LaRu2Al2B (P4/mmm, No. 123) by r2SCAN → mass density 6.69 g/cm^3, energy relative to competing phases -28 meV per atom, cohesion energy 5.66 eV/atom, density of states at the Fermi level 0.32 per eV per atom
chromium disulfide (P63/mmc, No. 194), no spin by HSE06+D3 → theoretical E_g (direct) 1.48 eV, mass density 4.33 g/cm^3
Sc2TiB4N (R-3m, No. 166) by r2SCAN → mass density 4.14 g/cm^3, energy relative to competing phases 26 meV per atom, cohesion energy 6.56 eV/atom, density of states at the Fermi level 0.18 per eV per atom
beta-divanadium pentoxide (P21/m, No. 11) by r2SCAN+U+rVV10 → mass density 3.87 g/cm^3, energy relative to competing phases 9 meV per atom [experimental value: V2O5 (shcherbinaite, Pmmn): density = 3.36 g/cm³ (synthetic)]
zirconium(IV) oxide (Pbca, No. 61) by r2SCAN (remark: with a line 78% as strong at 292 cm⁻¹) → wavenumber of the most intense Raman band in the 120–400 cm⁻¹ region 200 cm⁻¹
realgar (arsenic monosulfide) (P21/c, No. 14) by r2SCAN+rVV10 → bulk modulus B 13 GPa [experimental value: bulk modulus = 10.5 GPa (single crystal, hydrostatic single-crystal X-ray diffraction to 5.4 GPa)]
Dy2RhAg (Fm-3m, No. 225) by r2SCAN → V/N 21.4 Å³/atom
ReRu2Al3Ge2 (P4/mmm, No. 123) by r2SCAN → mass density 9.19 g/cm^3, energy relative to competing phases 20 meV per atom, cohesion energy 5.31 eV/atom, density of states at the Fermi level 0.08 per eV per atom
Co5Ir (P-62m, No. 189) by r2SCAN → magnetic moment per atom 1.63 Bohr magnetons per atom
(2 1 0) Zn3TiGe2N6 surface (Pna21, No. 33) by r2SCAN (remark: may be polar) → surface formation energy 1.84 J/m^2
Bi17Te2 (R-3m, No. 166) by r2SCAN+rVV10 → shear modulus μ 11 GPa, Young modulus 29 GPa
Au2SiTe3 (Cmc21, No. 36) by r2SCAN+rVV10 → V/N 29.0 Å³/atom